First-principles data

[MS0] cubic MnFe2Si (Fm-3m): net magnetic moment = 0.75 μB/atom; vs lab value: saturation moment per atom = 0.4625 μB (2 K, spontaneous magnetization)
[optB88-vdW] rhombohedral GeCrTe3 (R-3): net magnetic moment = 0.60 μB/atom; vs lab value: net moment = 0.6 μB/atom (roughly, at 2 K, by SQUID magnetometry, on a single crystal)